DFT-r2SCAN run on Bi2Se [P-3m1], +3% biaxial strain in the (10-10) plane finished: calculated band gap = 0.00 eV
MACE-MPA-0 (machine-learned potential) run on monoclinic Mg4ZnS5 [C2/m, monoclinic] finished: volume per atom = 17.5 Å^3/atom
DFT-PBE run on monoclinic In2GaAlS6 [Cm, monoclinic] finished: volume per atom = 21.7 Å^3/atom
DFT-r2SCAN run on tetragonal La2BiF2Cl [P4mm, tetragonal] finished: average electron effective mass = 0.27 mₑ
SevenNet-l3i5+D3(BJ) (machine-learned potential) run on InGaSe2 [P-6m2] finished: E_form = -0.50 eV per atom
revPBE run on CuAl2-type In2Cu finished: density of states within about 0.2 eV of the Fermi energy = 0.365 states/eV per atom
DFT-PBEsol run on Mg3SeTe2 [Imm2] finished: E_form = -0.94 eV per atom
DFT (LDA) run on monoclinic ZnN2H4S [P2_1, monoclinic] finished: average electron effective mass = 0.62 mₑ
PET-OMAD-S (machine-learned potential) run on trigonal In4Ga2PSb5 [P3m1, trigonal] finished: E_form = -0.08 eV per atom
DFT-PBEsol run on tetragonal scandium tantalate [P-4m2, tetragonal], using the VTaO4 cell parameters finished: average electron effective mass = 0.62 mₑ
DFT-r2SCAN run on rhombohedral LuInScAlO6 [R3, rhombohedral] (remark: doubtful) finished: hole conductivity effective mass (directional harmonic mean) = 2.046 mₑ
MEAM (force field) run on tetragonal Fe3CoNi2 [P4/mmm, tetragonal] finished: bulk modulus = 190 GPa
DFT-PBEsol run on willemite-II silicon nitride [I-43d, cubic] (remark: without LO-TO splitting) finished: highest optical phonon frequency at Γ = 921 cm⁻¹; vs measured: Si3N4 (P63/m): highest zone-centre phonon = 1047 cm⁻¹ (Raman)
DFT-PBEsol run on ilmenite-type manganese metagermanate, (0001) in-plane biaxial strain of +2.4% finished: cell parameter a = 5.130 Å, cell parameter along the c axis = 14.01 Å, density = 5.478 g/cm³, mean NN distance = 1.942 Å, shortest center-to-vertex distance in the Ge coordination polyhedron = 1.906 Å, maximum first-shell Ge–neighbour separation r_max = 1.973 Å; vs measured: MnGeO3 (ilmenite, R-3): a = 5.013 Å (high-pressure phase); unstrained MnGeO3 (orthopyroxene, Pbca): density = 4.777 g/cm³ (calculated from lattice constants, X-ray diffraction)
rev-vdW-DF2 run on trigonal Pt5S7Se3 [P3m1, trigonal], ordering with P3m1 symmetry, 20% of pairs unlike finished: density of states within about 0.4 eV of the Fermi energy = 0.173 states/eV per atom
WC run on cubic RuCoAg2 [Fm-3m, cubic] finished: density of states within about 0.2 eV of the Fermi energy = 1.173 states/eV per atom, Fermi-surface average of vF = 2.717 10⁵ m/s, spin polarisation in the vicinity of the Fermi level = -69.65 %, maximum atom-resolved spin moment = 1.918 Bohr magnetons